DFT results

MS2 run on rocksalt SnSe (Fm-3m), (001) slab, 8.9 Å thick layer finished: electron affinity = 3.81 eV; vs measured: SnSe (orthorhombic (GeS-type, Pnma)): electron affinity 4.03 eV ((100) face, photoemission plus optical absorption)
PBE+D3(BJ) run on WVS2Se2 (P3m1), neutral Se-on-S antisite (next to 3 V), 24-atom cell finished: mean outward shift of the defect site's first shell of neighbours = 0.039 Å, largest shift of a host atom = 0.041 Å
DFT-LDA run on α-Al2O3 (R-3c), N on the O site (N_{O}), 1 of 24 replaced (remark: doubtful: it includes the strain energy of another functional's geometry) finished: substitution energy = 5.81 eV
GGA-PBEsol run on spinel CdGa2O4 (Fd-3m) finished: highest zone-centre vibration of the computed cell = 692.7 cm⁻¹